Crystal; Symmetry; Case; Method; Remark; Result; expt.
Al2SeS; -; sheet, isotropic in-plane strain of +1%; HSE06@PBE; -; computed direct band gap 3.513 eV; -
WSTe; P-3m1; -1.5% biaxial strain in the (0001) plane; GW (G0W0@PBE); -; computed direct band gap 1.879 eV; -
NbOCl3; P-421m; +3.6% uniaxial strain along [100]; PET-OMat-S+D3(BJ) (machine-learned potential); -; average volume per atom 23.8 Å^3/atom; unstrained NbOCl3 (P-421m): volume = 23.43 Å³/atom (diffraction)
orthorhombic TiTaNb2; No. 47; -; PET-OMAD-S (machine-learned potential); -; bulk modulus B_0 141 GPa; -
hydrophilite (CaCl2); -; -; SevenNet-0 (machine-learned potential); without LO-TO splitting; highest phonon wavenumber at q = 0 (without LO–TO splitting) 236 cm⁻¹; -
ferroelectric LiNbO3; No. 161; -; PBE; doubtful: it includes the strain energy of another functional's geometry; E − E(C2/c) -31.40 meV/atom; -
monoclinic SrC2N2Se2; No. 15; under uniaxial strain of -3.6% in the [001] direction; PBEsol; -; average volume per atom 19.7 Å^3/atom; -
monoclinic Ag2BrI; No. 12; applied [010]–[100] shear of +2.4%; PBE+D3(BJ); -; computed direct band gap 0.815 eV; -
monoclinic Cd3STe2; No. 8; -; PBE; doubtful: the gap is so narrow that the bands may be inverted; m_e* 0.05 m0; -
rhombohedral Al4As3Sb; No. 160; -1% (0001) biaxial strain; PBE+D3(BJ); -; "strain energy 2.267 meV/atom; average in-plane normal stress (+ tensile, − compressive) -1.514 GPa"; -
Ga6P3As2Sb; Cm; -; MACE-MPA-0+D3(BJ) (machine-learned potential); -; bulk modulus B_0 74 GPa; -
orthorhombic HfF2I2; No. 65; under 0.5 GPa pressure; PBE+D3(BJ); -; average volume per atom 30.2 Å^3/atom; -
Pb2HfZrO6; P4/mmm; at 6 GPa; PBEsol; doubtful; m_e* 0.26 m0; -
antiperovskite Ca3PbO; Pm-3m; at 1 GPa; PBE; -; softest optical mode frequency at q = 0 (negative if unstable) 93.15 cm⁻¹; -
monoclinic La2ScLuO6; No. 6; -; PBEsol; -; m_e* 0.66 m0; -
cubic Ta3Si; No. 223; fixed Mo3Si cell; PBEsol; -; N(E) within ~0.2 eV of E_F 0.907 states/eV per atom; -